DFT results

Task: estimate the vdW-DF2 result for GeMoSi₃V (Cm) (ε_biax = +4.5% in the (100) plane).
Answer: cell volume per atom 16 Å³ per atom

Task: estimate the DFT (LDA) result for Cu₂S₂SiTe (Imm2) (at 16 GPa).
Answer: cell volume per atom 17 Å³ per atom

Q: What does PET-OMat-S (machine-learned potential) give for LiLu2RuO6 (P21/c) (-2.4% uniaxial strain along [010])?
A: The cell volume per atom is 11 Å³ per atom.

Experiment gives CaF6Ti (R-3m) a volume of 16.99 Å³/atom (diffraction).
Q: What does DFT-PBEsol give for CaF₆Ti (R3̄)?
A: The cell volume per atom is 17 Å³ per atom.

Q: What does PET-OMat-S (machine-learned potential) give for AuBa₂Sb (P4/mmm)?
A: The cell volume per atom is 36 Å³ per atom.

Q: What does AM05 give for MgSe₃Zn₂ (Imm2)?
A: The cell volume per atom is 24 Å³ per atom.

Task: estimate the DFT-PBEsol result for AuIrNiTa (I4̄m2).
Answer: cell volume per atom 14 Å³ per atom

Q: What does DFT-r2SCAN give for BeSe₂Zn (P3m1)?
A: The cell volume per atom is 20 Å³ per atom.

Task: estimate the HSE12s result for AgAu₃Bi₂ (I4/mmm).
Answer: cell volume per atom 24 Å³ per atom

Task: estimate the DFT-PBEsol result for ScZn2 (Fd-3m).
Answer: cell volume per atom 16 Å³ per atom

Q: What does DFT-PBEsol give for GaTi₃Zn₂ (P4/mmm)?
A: The cell volume per atom is 15 Å³ per atom.

Task: estimate the optB88-vdW result for Pt₃SSe₅ (P3m1).
Answer: cell volume per atom 21 Å³ per atom